tetragonal Ag2Cd (space group No. 139) (under biaxial strain of +1.5% in the (001) plane) was studied in r2SCAN, where its density of states within about 0.2 eV of the Fermi energy equals 0.274 states/eV per atom.
CsCl-type YAg was studied in WC, where its bulk modulus equals 82 GPa. As measured, YAg (Pm-3m) has a bulk modulus of 70.1 GPa (single crystal, from measured single-crystal elastic constants).
monoclinic zinc germanium nitride (space group No. 14) was studied in PBE, where its shortest Zn nearest-neighbour distance equals 2.004 angstrom and its maximum distance from Zn to its first-shell neighbors equals 2.106 angstrom.
Within PBEsol, InGaS2Te (space group Imm2) is found to have an E_f of -0.51 eV per atom.
monoclinic H4MnO2BrCl (space group No. 8) (+1% strain applied along the [010] axis) was studied in r2SCAN (remark: doubtful), where its hole effective mass (harmonic mean over directions) equals 1.859 m₀.
Within PBE+D3(BJ), trigonal Zr2WMoS8 (space group No. 156) (P = 2 GPa) (remark: doubtful) is found to have a density of states within about 0.4 eV of the Fermi energy of 0.162 states/eV per atom.
Within LDA, hexagonal Co6IrNi (space group No. 187) is found to have a magnetization M of 1.27 μB per atom.
Within PBE+D2, monoclinic Cu2GaAlO4 (space group No. 10) (P = 10 GPa) is found to have an electron effective mass of 0.58 m₀.
Within PBEsol, a two-dimensional crystal of Sb2TaNbS8 (ε_biax = +1% in plane) is found to have a work function of 5.61 eV.
CoPdCu (space group P-3m1) (+0.75% biaxial strain in the (0001) plane) was studied in PBEsol (remark: doubtful), where its strain perpendicular to the (0001) plane equals -0.560 %.
Within LDA, orthorhombic SnMoO4 (space group No. 65) (under biaxial strain of +1.5% in the (001) plane) is found to have a density of states within about 0.2 eV of the Fermi energy of 0.409 states/eV per atom, a degree of spin polarisation around EF of 64.25 % and a largest atomic spin magnetic moment of 1.698 μB.
monoclinic YAl3O6 (space group No. 12) (under biaxial strain of +1.5% in the (001) plane, other dimensions fixed) was studied in PBE, where its strain energy equals 5.869 meV/atom and its direction-averaged in-plane stress σip (positive for tension) equals 5.596 GPa.
Within PBEsol, orthorhombic Al2SnO5 (space group No. 63) (under biaxial strain of +0.8% in the (001) plane) is found to have a cell length a of 3.682 angstrom, a b-axis lattice constant of 9.700 angstrom, a unit cell dimension c of 9.988 angstrom, a ρ_calc of 4.705 g cm⁻³, a mean nearest-neighbour distance of 1.898 angstrom and a shortest Sn nearest-neighbour distance of 1.977 angstrom.
Cd4Zn2SSe5 (space group P3m1) was studied in Stillinger-Weber (force field), where its bulk modulus equals 59 GPa.
Within HSE06@PBE, trigonal CdZnSSe (space group No. 156) (same cell size and shape as HgZnSSe) is found to have a theoretical bandgap energy of 2.10 eV. Experiment gives Cd0.5Zn0.5S0.5Se0.5 (wurtzite, P63mc) a band gap of 2.45 eV (film, 300 K, optical transmission).
α-quartz germanium dioxide was studied in PBE, where its volume per atom equals 14.4 Å³ per atom. When GeO2 (P3121) is measured, the volume is 13.54 Å³/atom (298 K, diffraction).